ordered NbW0.5Mo1.5 (Cmm2), -1% (001) biaxial strain / GGA-PBE / length of lattice vector a 3.174 Å / unit-cell parameter b 4.500 Å / lattice parameter c 13.74 Å / density 11.13 g/cm3 / average nearest-neighbor distance 2.741 Å / shortest W–neighbor distance in the first coordination shell 2.735 Å
TiO2 (titanium oxide) (P42/nmc), P = 4 GPa / GGA-PBEsol (remark: doubtful) / harmonic mean of the directional hole effective masses 1.086 mₑ [expt.: TiO2 (anatase, I41/amd) at ambient pressure: hole mass = 0.8 m_e (298 K)]
Ni3PtGe2Si2 (Pm), +1.2% (100) biaxial strain / GGA-PBEsol / theoretical Eg 0.00 eV
SiO2 (C2), P = 2.5 GPa / HSE06@PBE / theoretical minimum direct band gap 7.620 eV [expt.: SiO2 (P42/mnm) at ambient pressure: optical gap = 8.75 eV (single crystal, 290 K, optical absorption threshold)]
W2HfSnS8 (tungsten hafnium tin sulfide) (C2/m) / DFT-LDA / average DOS within approximately ±0.4 eV of the Fermi level 0.407 states/eV per atom
ordered Si0.5Ge0.5 (P3m1), +1.5% (11-20) biaxial strain / MACE-MPA-0 (machine-learned potential) / atomic volume 22.2 Å³/atom
LaAl2Ge2 (P-3m1), +1.5% biaxial strain in the (0001) plane / PBE+SOC / theoretical Eg 0.00 eV [expt.: unstrained LaAl2Ge2 (P-3m1): band gap = 0 eV (a metal, no gap)]
HfWO4 (hafnium tungsten oxide) (Pmn21), +1.2% (001) biaxial strain / GGA-PBE / average DOS within approximately ±0.4 eV of the Fermi level 0.385 states/eV per atom / strain energy per atom 2.729 meV/atom / direction-averaged in-plane stress σip (positive for tension) 2.958 GPa
ordered Ga0.5Al0.5 (R-3m) / GGA-PBE / average DOS within approximately ±0.2 eV of the Fermi level 0.405 states/eV per atom / average vF 13.94 10⁵ m/s
Si3Ge5 (Pmm2) / PET-OMat-S (machine-learned potential) (remark: without LO-TO splitting) / maximum zone-center phonon frequency (no LO-TO splitting) 449 1/cm
TlInS3 (R3m), +2% biaxial strain in the (0001) plane, other dimensions held / PBE+D3(BJ) / average nearest-neighbor distance 2.643 Å / shortest Tl–neighbor distance in the first coordination shell 2.612 Å / maximum first-shell Tl–neighbour separation r_max 2.959 Å
HgHF (F-43m) / PBE+rVV10L / electron band mass 0.23 mₑ
SrMnF4 (strontium manganese fluoride) (I4/mcm), in the CaMnF4 lattice / GGA-PBE / theoretical Eg 2.31 eV
Sc3B5N8 (P3m1) / PBE+D3(BJ) / atomic volume 9.9 Å³/atom
Ag2O3 (silver oxide) (Pn-3m) / TPSS / average DOS within approximately ±0.2 eV of the Fermi level 0.762 states/eV per atom
BN, nanosheet, biaxial strain ε∥ = +1% / HSE06@PBE / electron affinity (EA) 0.99 eV
ordered Cd0.5Hg0.5Se (P3m1), +1.2% uniaxial deformation along [1-100] / r2SCAN meta-GGA (remark: doubtful: the gap is so narrow that the bands may be crossed or inverted) / theoretical minimum direct band gap 0.071 eV
ZnGeBr5Cl, nanosheet / GGA-PBEsol / average nearest-neighbor distance 2.447 Å / thickness d from the bottommost to the topmost atom 2.950 Å / length of lattice vector a 6.336 Å / unit-cell parameter b 6.341 Å / average Zn-site bond length (6 nearest neighbors) 2.561 Å
GaSb (gallium antimonide) (P4/mmm) / r2SCAN meta-GGA / density 6.284 g/cm3 / average nearest-neighbor distance 2.696 Å / length of lattice vector a 2.981 Å / lattice parameter c 11.38 Å / average Ga-site bond length (6 nearest neighbors) 2.886 Å [expt.: GaSb (zincblende, F-43m): density = 5.613 g/cm³]
ordered Sn0.125Si0.875 (R3), in the GeSi7 lattice / CHGNet 0.3.0 (machine-learned potential) / lowest zone-center optical phonon frequency (negative if imaginary) 79.98 1/cm
PdPtSe2S2, nanosheet, +1% uniaxial strain along the shortest lattice vector / PW91 (remark: doubtful) / E_vac − E_VBM 5.79 eV
FeNiB2 (iron nickel boride) (Imma), +1.5% (001) biaxial strain / SevenNet-l3i5 (machine-learned potential) / atomic volume 8.3 Å³/atom
ordered PtS0.5SeTe0.5 (Pm) / PBE+D3(BJ) / atomic volume 20.4 Å³/atom
spinel Co3O4 / GGA-PBEsol / atomic volume 9.1 Å³/atom [expt.: volume = 9.37 Å³/atom (diffraction)]
GeSi2N4 (P21/m), +2% axial strain along [010] at fixed cross-section / GGA-PBEsol / average nearest-neighbor distance 1.757 Å / shortest Ge–neighbor distance in the first coordination shell 1.833 Å / maximum first-shell Ge–neighbour separation r_max 1.858 Å
SrBe3O4 (strontium beryllium oxide) (P-62c) / GGA-PBE / formation energy per atom -2.77 eV atom⁻¹
BAl3P2As2 (Pmm2) / GGA-PBE / formation energy per atom -0.30 eV atom⁻¹
WNb3 (P4/mmm) / revPBE / atomic volume 17.8 Å³/atom
Al7Mo intermetallic (Pm-3) / EAM (force field) / Voigt–Reuss–Hill shear modulus 24.45 GPa / Young's modulus (Voigt–Reuss–Hill average) 66.80 GPa / c11 125.2 GPa / c12 62.29 GPa / c44 20.64 GPa / νH 0.366
Ni / AM05 / net spin moment 0.64 μB per atom [expt.: saturation moment per atom = 0.6 μB (bulk value)]
Pd3Au3Sn2 intermetallic (Pmm2), P = 8 GPa / r2SCAN meta-GGA / length of lattice vector a 4.637 Å / unit-cell parameter b 5.830 Å / lattice parameter c 4.903 Å / density 14.38 g/cm3 / average nearest-neighbor distance 2.800 Å / shortest Au–neighbor distance in the first coordination shell 2.781 Å
CuCdGaO3 (copper cadmium gallium oxide) (P3m1), P = 8 GPa / GGA-PBEsol / atomic volume 10.5 Å³/atom